{"formula": "rock salt BaS", "case": "arsenic on the sulfur site (As_S), 1 in 16", "xc": "DFT-PBE", "remark": "doubtful", "total spin moment ms of the cell [μB]": 1}
{"formula": "(11-20)-oriented rhombohedral MgCdSe₂ surface", "sg": "R3m, No. 160", "case": "6.5 Å film", "xc": "DFT-PBEsol", "calculated smallest valence-to-conduction band gap at the same k-point [eV]": 1.982}
{"formula": "monoclinic SnSi₃O₈", "sg": "P2, No. 3", "xc": "MACE-MPA-0 (machine-learned potential)", "Voigt–Reuss–Hill shear modulus [GPa]": 149.3, "modulus of elasticity (Hill average) [GPa]": 377.9, "frequency of the highest optical mode at Γ in the computed cell [1/cm]": 850.2, "formation energy referenced to the Pbcn phases of SnO₂ and SiO₂ [meV atom⁻¹]": 81.03, "νH": 0.265, "polycrystalline P-wave velocity [km s⁻¹]": 9.545}
{"formula": "1T-HfS₂", "sg": "P-3m1, No. 164", "case": "free-standing 2D crystal, 1 layer", "xc": "DFT-r2SCAN", "effective mass of electrons [m₀]": 0.43}
{"formula": "tetragonal Mg₄SeTe₃", "sg": "P-4m2, No. 115", "case": "arsenic on the selenium site (As_Se), 1 in 4", "xc": "DFT-r2SCAN", "remark": "doubtful: it includes the strain energy of another functional's geometry", "substitution energy E_sub [eV]": 2.7}
{"formula": "(010)-oriented orthorhombic PtNiSi₂ surface", "sg": "Pmn2₁, No. 31", "case": "10.8 Å film", "xc": "DFT-PBE", "density of states at the Fermi level [states/eV per atom]": 0.288}
{"formula": "(100)-oriented orthorhombic MoNi₃ surface", "sg": "Pmmn, No. 59", "case": "4.2 Å film", "xc": "DFT-PBEsol", "average nearest-neighbor distance [Å]": 2.396, "film thickness (nucleus to nucleus) [Å]": 2.156, "shortest interatomic distance [Å]": 2.373}
{"formula": "(110)-oriented cubic Cs₂CaZnBr₆ surface", "sg": "Fm-3m, No. 225", "case": "15.7 Å film", "xc": "PET-OMat-S (machine-learned potential)", "surface energy σ [J/m^2]": 0.2}
{"formula": "rhombohedral GaAlO₃", "sg": "R3m, No. 160", "case": "free-standing 2D crystal, 2 layers", "xc": "DFT (LDA)", "remark": "doubtful", "work function φ [eV]": 8.7}
{"formula": "rhombohedral NaCrSSe", "sg": "R3m, No. 160", "xc": "DFT (LDA)", "magnetic moment per atom [μB per atom]": 0.8}
{"formula": "B1 MgS", "xc": "RPBE+D3", "atomic volume [Å³ per atom]": 17, "experiment": "volume = 17.61 Å³/atom (diffraction)"}
{"formula": "Nb₂SSe₃", "case": "free-standing 2D crystal", "xc": "HSE03", "remark": "doubtful: this k-mesh is coarse for a metal", "work function φ [eV]": 5.7}
{"formula": "NaInSe2", "sg": "R-3m", "case": "(11-20) surface, 7.9 Å film", "xc": "DFT-PBEsol", "calculated VBM–CBM gap [eV]": 1.8}
{"formula": "(010)-oriented orthorhombic ZrPtSi₂ surface", "sg": "Pmc2₁, No. 26", "case": "13.8 Å film", "xc": "DFT-r2SCAN", "work function φ [eV]": 3.0}
{"formula": "rhombohedral Cd₄SeTe₃", "sg": "R3m, No. 160", "case": "aluminum on the cadmium site (Al_Cd) (site 3 of 4), 1 in 16", "xc": "DFT-PBEsol", "substitution energy E_sub [eV]": 0.5}
{"formula": "rhombohedral BiSbTe₃", "sg": "R3m, No. 160", "xc": "DFT-HSE06", "calculated VBM–CBM gap [eV]": 0.3}
{"formula": "Hf₂InC MAX phase", "xc": "DFT-r2SCAN", "density of states within about 0.4 eV of the Fermi energy [states/eV per atom]": 0.254}
{"formula": "1T'-MoTe₂", "case": "free-standing 2D crystal, 2 layers", "xc": "PBE+D3(BJ)", "average nearest-neighbor distance [Å]": 2.725, "vertical distance between the top and bottom atoms [Å]": 10.71, "average layer-to-layer distance [Å]": 6.614}
{"formula": "monoclinic CdZnCl₂Br₂", "sg": "Cm, No. 8", "xc": "PET-OMAD-S+D3(BJ) (machine-learned potential)", "remark": "without LO-TO splitting", "highest optical phonon frequency at Γ [1/cm]": 238}
{"formula": "(001)-oriented monoclinic TiGe₂O₆ surface", "sg": "C2, No. 5", "case": "11.6 Å film", "xc": "MACE-MPA-0+D3(BJ) (machine-learned potential)", "surface energy σ [J/m^2]": 0.9}
{"formula": "dhcp Al", "sg": "P63/mmc", "case": "neutral H interstitial, 48-atom cell", "xc": "DFT-PBE", "density of states within about 0.4 eV of the Fermi energy [states/eV per atom]": 0.395}
{"formula": "In", "sg": "Im-3m", "case": "(110) surface, 13.4 Å film", "xc": "DFT-PBE", "remark": "doubtful", "density of states within about 0.2 eV of the Fermi energy [states/eV per atom]": 0.532}
{"formula": "orthorhombic Ba₃HfTi₂O₉", "sg": "Cmm2, No. 35", "case": "neutral interstitial copper atom (Cuᵢ), 30-atom cell, from the pure elements", "xc": "DFT-r2SCAN", "remark": "doubtful: it includes the strain energy of another functional's geometry", "E_form [eV]": 5.3}
{"formula": "BiSbS3", "case": "Sn substituting for Bi in a sheet, 1 in 4", "xc": "DFT-r2SCAN", "work function φ [eV]": 5.6}